Simulation summary

| compound | space group | system | functional | remark | result | lab value |
|---|---|---|---|---|---|---|
| vacancy-ordered double perovskite SnRb2Cl6 | Fm-3m, #225 | - | PBEsol | - | volume 28.5 Å³ per atom | volume 28.94 Å³/atom (diffraction) |
| CuAu-ordered AlGaN2 | P-4m2, #115 | S on the N site (S_N), substituted fraction x = 1/16 | PBE | doubtful | substitution energy 2.57 eV | - |
| trigonal In5AlN6 | P31m, #157 | - | LDA | doubtful: it includes the strain energy of another functional's geometry | energy of formation -0.39 eV per atom | - |
| tetragonal ZnCdMg2S4 | I-42m, #121 | Mn on the Zn site (Mn_Zn), +1.2% (001) epitaxial strain, dopant fraction 1/4 | SevenNet-0 (machine-learned potential) | - | substitution energy 0.40 eV | - |
| (11-20)-oriented trigonal HgAs2O6 surface | P-31m, #162 | 5.0 Å thick layer | PBEsol | - | calculated smallest direct gap 2.486 eV | - |
| Tl3Cl2I | P-6m2 | (11-20) surface, 9.2 Å film | LDA | - | ionization potential 5.58 eV | - |
| In2GaSbAs2 | P3m1 | neutral Ga-on-In antisite (site 1 of 4), 48-atom cell, from the pure elements | PET-OMat-S (machine-learned potential) | - | defect formation energy -0.04 eV | - |
| VTaC2 | P4/mmm | (110) surface, 6.5 Å film | PBE | - | mean distance to the nearest neighbour 2.101 Å; distance between the film's outermost nuclei 4.501 Å; shortest distance between two atoms 1.985 Å | - |
| GeSi11 | P3m1 | Sb substituting for Ge, 1 in 4 | r²SCAN | doubtful: it includes the strain energy of another functional's geometry | substitution energy 1.17 eV | - |
| AgCuI2 | P21/m | sheet, 1 layer | PET-OMat-S+D3(BJ) (machine-learned potential) | - | cleavage energy 0.36 J/m² | - |
| NbW | P21/m | (001) surface, 21.2 Å film | PBEsol | - | work function 3.78 eV | - |
| rhombohedral Bi | R-3m | (0001) surface, 3.9 Å film | LDA | - | ionization potential 4.85 eV | - |